Simulation summary

Compound, Symmetry, Case, Theory, Remark, Result, expt.
Al2CuNi3, "P-6m2, hexagonal", -, MACE-MPA-0 (machine-learned potential), -, Hill shear modulus 62.72 GPa; Young's modulus E in the Hill approximation 166.2 GPa; elastic constant C11 286.5 GPa; elastic constant C12 147.3 GPa; elastic constant C13 60.72 GPa; elastic constant C33 316.6 GPa, -
HgCaSTe, P4/mmm, at 1.5 GPa, PET-OMat-S (machine-learned potential), -, cell volume per atom 26.6 Å^3/atom, -
CN2Ta4, "I4/mmm, tetragonal", -, PW91, doubtful: it includes the strain energy of another functional's geometry, heat of formation -0.84 eV/atom, -
trigonal selenium, -, -1.2% (0001) biaxial strain, MACE-MPA-0+D3(BJ) (machine-learned potential), doubtful: it relaxed to a cell whose proportions differ from the given one's by over 8%; without LO-TO splitting, top zone-centre optical mode 201 cm^-1, "unstrained Se (trigonal, P3121): highest zone-centre phonon = 237 cm⁻¹ (A1 Raman)"
CaCd5O6, "P-62m, hexagonal", -, PBEsol+D3(BJ), doubtful: the gap is so narrow that the bands may be crossed or inverted, calculated E_gap 0.06 eV, -
potassium tetrabromopalladate(II), "P4/mmm, tetragonal", -, PET-OMAD-S (machine-learned potential), -, cell volume per atom 33.1 Å^3/atom, volume = 33.79 Å³/atom (diffraction)
GeSi3Ta2Ti2, "Pmm2, orthorhombic", -, rev-vdW-DF2, -, electronic density of states near the Fermi level (within about 0.2 eV) 0.456 states/eV per atom, -
InOP2Ta, "C2/m, monoclinic", pressure: 12 GPa, DFT-PBEsol, -, lattice parameter a 7.580 Å; unit-cell edge length b 9.474 Å; unit cell dimension c 6.067 Å; crystal density 7.298 g/cc; average nearest-neighbor distance ⟨dNN⟩ 2.251 Å; first-shell ⟨d⟩ at the P site 2.496 Å, -
MnFe2Al, I4/mmm, at 3 GPa, PET-OMat-S (machine-learned potential), -, cell volume per atom 11.3 Å^3/atom, -
LiH2N, I-4, -, MACE-MPA-0+D3(BJ) (machine-learned potential), -, cell volume per atom 7.8 Å^3/atom, volume = 8.13 Å³/atom (diffraction)
YLiS2O8, Amm2, at 10 GPa, PBE0@PBE, -, calculated E_gap 8.21 eV, -
molybdenum disulfide, -, sheet, GFN1-xTB (tight binding), -, calculated direct band gap 1.412 eV, -
TaWC2, R-3m, -, DFT-PBE, doubtful: it includes the strain energy of another functional's geometry, heat of formation -0.20 eV/atom, -
Ni3PtSi4Ti4, "Pm, monoclinic", +2.4% (001) biaxial strain, DFT (r2SCAN), -, lattice parameter a 6.338 Å; unit-cell edge length b 3.764 Å; unit cell dimension c 6.966 Å; crystal density 6.744 g/cc; average nearest-neighbor distance ⟨dNN⟩ 2.422 Å; minimum first-shell coordination distance d_min of Si 2.281 Å, -
CdGa4MgO8, "F-43m, cubic", -, GFN1-xTB (tight binding), -, wavenumber of the lowest-lying optical phonon at the Brillouin zone centre (negative if imaginary) 66.80 cm^-1, -
In2NP, "P3m1, trigonal", -, DFT-PBEsol, -, heat of formation 0.06 eV/atom, -
hexagonal diamond Si, P63/mmc, +2.4% uniaxial strain along [0001], PET-OMAD-S (machine-learned potential), without LO-TO splitting, top zone-centre optical mode 495 cm^-1, "unstrained Si (4-layer polytype, P63/mmc): highest zone-centre phonon = 516 cm⁻¹ (powder, Raman at room temperature)"
N3Sc2Y, "P-3m1, trigonal", -, DFT-PBE, -, heat of formation -1.81 eV/atom, -
GeO6Si2, "C2, monoclinic", +1% (001) biaxial strain, CHGNet 0.3.0+D3(BJ) (machine-learned potential), -, E(ε) − E(0) 0.514 meV atom⁻¹; mean biaxial stress (tension positive) 0.593 GPa, -
Ti3VO8, Cmmm, -, DFT-PBEsol, -, distance from V to its farthest first-shell neighbor 1.939 Å, -
N3Nb2Ru, "P-62m, hexagonal", -, DFT-PBE, -, heat of formation -0.38 eV/atom, -
ClGe4H4N, -, sheet, revPBE, doubtful: it includes the strain energy of another functional's geometry, heat of formation 0.24 eV/atom, -
CoNiSi2Zr, "I-4m2, tetragonal", -, DFT-PBEsol, -, cell volume per atom 13.3 Å^3/atom, -
Al3As3Ga2Sb2, "Cm, monoclinic", -, rSCAN, doubtful: it includes the strain energy of another functional's geometry, heat of formation -0.42 eV/atom, -
alpha-cristobalite silica, -, strained +4.5% in shear between [001] and [100], SCAN, -, calculated E_gap 6.22 eV, unstrained SiO2 (phase not stated): band gap = 9.0 eV (300 K)
O4TiW, "Pmn21, orthorhombic", pressure: 6 GPa, DFT-PBEsol, -, electronic density of states near the Fermi level (within about 0.4 eV) 0.416 states/eV per atom, -
Au2BiEu5, "I4/mcm, tetragonal", -, PBE+U, -, net magnetic moment μ 4.61 μ_B/atom, -
BrCu2I, "Pmc21, orthorhombic", -, SevenNet-l3i5 (machine-learned potential), without LO-TO splitting, top zone-centre optical mode 152 cm^-1, -
B1 cerium monocarbide, -, -, DFT-PBEsol, without LO-TO splitting, top zone-centre optical mode 105 cm^-1, -
Cd2O4SnZn, "Pmm2, orthorhombic", uniaxial strain ∥ [001]: -0.5%, HSE06@PBE, -, calculated direct band gap 2.376 eV, -
boron nitride, "P-6m2, hexagonal", -, rVV10, -, compression modulus 136 GPa, "BN (c-BN, F-43m): bulk modulus = 377 GPa"
HfRhGe, P-62m, at 2 GPa, AM05, -, calculated E_gap 0.00 eV, -